Computed values

Formula; Symmetry; System; Functional; Remark; Result; lab value
InGaSSe; P-6m2; -2% uniaxial strain along [1-100]; PBE+D3(BJ); -; "lattice constant a 3.755 Å; lattice constant c 16.18 Å; density 4.905 g/cm³; mean distance to the nearest neighbour 2.495 Å; shortest distance from In to its first shell of neighbours 2.604 Å; longest distance from In to its first shell of neighbours 2.776 Å"; -
LaN; P63mc; on the lattice of AcN; DFT-PBEsol; -; "elastic constant C33 64.73 GPa; elastic constant C44 37.17 GPa; Poisson's ratio (Hill average) 0.309; longitudinal speed of sound in a polycrystal 4.100 km/s; transverse speed of sound in a polycrystal 2.157 km/s; elastic Debye temperature 248.1 K"; unstrained LaN (Fm-3m): Debye temperature 300 K (calorimetric)
ordered Hg₀.₅Zn₀.₅S₀.₇₅Se₀.₂₅; P3m1; -; DFT-PBEsol; -; formation energy -0.43 eV per atom; -
CuBiBr2I2; P2/m; -; PBE+D3(BJ); -; lowest optical phonon at the zone centre (negative if imaginary) -26.51 cm⁻¹; -
BiSbSe₂Te; R3m; -; DFT (LDA); -; formation energy -0.23 eV per atom; -
ZnBi₂Te₄; -; freestanding sheet; vdW-DF2; -; ionization energy 5.51 eV; -
ordered W₀.₂₅Mo₀.₇₅Te₂; Imm2; -; DFT-r2SCAN; doubtful; hole mass (harmonic mean over directions) 1.356 m_e; -
ZrPtS2Se2; -; sheet, +4.5% uniaxial strain along a shortest lattice vector; DFT-r2SCAN; -; electron effective mass 0.43 electron masses; -
ordered AlSe₀.₇₅S₀.₂₅; P3m1; -; DFT-HSE06; -; theoretical band gap 1.94 eV; -
WMoS2Se2; Cm; -0.5% biaxial strain in the (100) plane; GFN1-xTB (tight binding); -; volume 18.0 Å³ per atom; -
InGa₂Sb₃; P3m1; -; PET-OMAD-S+D3(BJ) (machine-learned potential); -; "elastic constant C44 19.94 GPa; Poisson's ratio (Hill average) 0.301; Vickers hardness (empirical estimate) 3.461 GPa; longitudinal speed of sound in a polycrystal 3.715 km/s; transverse speed of sound in a polycrystal 1.983 km/s; elastic Debye temperature 213.7 K"; -
HfO2; P3121; -; DFT-PBEsol; -; volume 24.3 Å³ per atom; HfO2 (P21/c): volume 11.53 Å³/atom (diffraction)
SnGe₂O₆; C2; under biaxial strain of -1.2% in the (001) plane; DFT-r2SCAN; doubtful; lattice constant a 9.037 Å; -
ordered Ge₀.₇₅Sn₀.₂₅; P-4m2; -; DFT (LDA); -; density of states within about 0.2 eV of the Fermi level 0.035 states/eV per atom; -
Zr₂PtNiSi₄; Pm; under biaxial strain of +1% in the (001) plane; DFT-PBE; -; volume 15.4 Å³ per atom; -
cubic cadmium(II) telluride; -; uniaxial strain ε = +0.5% along [111]; r²SCAN+D3(BJ); -; volume 34.4 Å³ per atom; unstrained CdTe (F-43m): volume 34.01 Å³/atom (diffraction)
ordered Ga₀.₆Al₀.₄As; R3m; -; PBE+rVV10L; -; volume 23.4 Å³ per atom; -
MoSSe; P-3m1; -3% biaxial strain in the (0001) plane; MACE-MPA-0+D3(BJ) (machine-learned potential); without LO-TO splitting; highest zone-center phonon 441 cm⁻¹; MoSSe (Janus 2H-type monolayer, P3m1): highest zone-centre phonon 441 cm⁻¹ (monolayer, 298 K, Raman)
NbOS; Cmmm; at 3 GPa; PET-OMAD-S (machine-learned potential); -; volume 14.9 Å³ per atom; -
Eu₂Sc₂Pt₇Si₂; Pbam; -; PBE+U; -; "lattice constant a 6.786 Å; lattice constant b 16.67 Å; lattice constant c 4.178 Å"; -
ordered In₀.₅Ga₀.₅As₀.₅Sb₀.₅; P3m1; under biaxial strain of +1% in the (0001) plane; DFT-PBEsol; -; density of states within about 0.2 eV of the Fermi level 0.121 states/eV per atom; -
ZrSiC₂; Cm; -; DFT-PBE; -; "shortest distance from Si to its first shell of neighbours 1.802 Å; longest distance from Si to its first shell of neighbours 2.027 Å"; -
4H-zinc monosulfide; P6₃mc; initial space group P63mc; DFT-PBEsol; -; volume 19.2 Å³ per atom; volume 19.81 Å³/atom (4-layer polytype, diffraction)
TaNb₂W₃; C2/m; -; DFT-r2SCAN; -; formation energy -0.07 eV per atom; -